Simulation summary

Within r²SCAN, Co$_6$NbTe$_3$ (P6$_3$/m, hexagonal) is found to have a magnetic moment per atom of 0.30 μB/atom.
The (201) surface of Ti$_2$Co$_2$GeTe (P$\bar{4}$m2, tetragonal) (NM calculation) was studied in r²SCAN (remark: may be polar), where its surface energy equals 1.91 J m-2.
The (10$\bar{1}$0) surface of K$_2$Hg (P6$_3$/mmc, hexagonal) was studied in r²SCAN+rVV10, where its surface energy equals 0.07 J m-2.
Within HSE, Sr$_3$SiO (P6$_3$/m, hexagonal) (NM calculation) is found to have a calculated E$_{gap}$ of 1.55 eV. When Sr3SiO (Pnma) is measured, the band gap is 0.84 eV (powder, diffuse reflectance).
Within r²SCAN+rVV10, Rb$_4$MgF$_6$ (R$\bar{3}$c, rhombohedral) is found to have a cell volume per atom of 18.3 A^3/atom.
The (001) surface of SrPbS4 (P4/nbm) (against: TiO2) was studied in r²SCAN+rVV10, where its semilocal IP equals 3.66 eV and its semilocal electron affinity χ = E$_{vac}$ − E$_C$ equals 2.35 eV.
Within r²SCAN, Ti$_2$FeCo$_5$ (P4/mmm, tetragonal) is found to have a cell volume per atom of 12.1 A^3/atom.
Within r²SCAN, Sr$_2$Bi$_3$FeO$_{12}$ (C2/m, monoclinic) is found to have a largest atomic magnetic moment of 2.33 Bohr magnetons, a magnetisation μ$_{0M}$ of 0.00 T and a lowest energy among non-FM spin configurations, referenced to FM of -15 meV per magnetic atom.
silver pyrovanadate (Ag$_4$V$_2$O$_7$) (C2/c, monoclinic) was studied in r²SCAN, where its E$_f$ equals -1.46 eV per atom.
diaspore (aluminium oxyhydroxide) was studied in r²SCAN, where its G-modulus equals 121 GPa and its modulus of elasticity in tension equals 289 GPa. Experimentally, it has a shear modulus of 117.2 GPa (by Brillouin spectroscopy, on a single crystal).
Within r²SCAN+U, cadmium orthovanadate (Cd$_3$V$_2$O$_8$) (P4$_3$32, cubic) is found to have a G-modulus of 36 GPa and a modulus of elasticity in tension of 96 GPa.
RbSc$_4$B$_6$O$_2$ (R$\bar{3}$m, rhombohedral) was studied in r²SCAN+rVV10, where its crystal density equals 4.08 g cm⁻³, its formation energy with respect to competing phases equals 65 meV atom⁻¹, its crystal binding energy relative to isolated atoms equals 6.22 eV per atom and its density of states at the Fermi level equals 0.19 per eV per atom.
Within r²SCAN, KCaReO5 (Cmcm) is found to have a cell volume per atom of 15.6 A^3/atom.
Within r²SCAN, Zr2O3 (P-3m1) is found to have a G-modulus of 89 GPa and a modulus of elasticity in tension of 237 GPa.
Within r²SCAN+rVV10, BSI (Pca2$_1$, orthorhombic) is found to have a cell volume per atom of 22.1 A^3/atom.
Within r²SCAN, Ti$_3$Ta$_2$Re$_4$Pd (P4/mmm, tetragonal) is found to have a G-modulus of 111 GPa and a modulus of elasticity in tension of 288 GPa.
InNHF (Pmn21) was studied in HSE06+D3, where its E$_f$ equals -1.02 eV per atom.
The (112) surface of MnFe3Al4 (I4/mmm) was studied in r²SCAN, where its surface energy equals 1.86 J m-2.
The (001) surface of La5Nd3O12 (I212121) was studied in r²SCAN, where its surface energy equals 1.57 J m-2.
Li3SrCaPN4 (P21) was studied in an estimate of Ce³⁺'s light (PBEsol ΔSCF and a learned potential's force constants, scaled to measurement), where its est. Ce(III) 5d-to-4f transition energy in emission equals 1.34 eV.
PbVO$_3$(OH) (P$\bar{1}$, triclinic) was studied in r²SCAN+rVV10, where its cell volume per atom equals 13.7 A^3/atom.
Within HSE, CuHgAlTe$_3$ (C222, orthorhombic) is found to have a calculated minimum direct energy gap of 1.22 eV and a calculated energy gap including spin-orbit interaction of 0.99 eV.
Within GGA-PBEsol, the (211) surface of Rh3In5Te2 (I-43m) is found to have a surface energy of 0.77 J m-2.
Within r²SCAN+U+rVV10, the (20-21) surface of AgCoO2 (P63/mmc) (no spin) (remark: may be polar) is found to have a surface energy of 1.71 J m-2.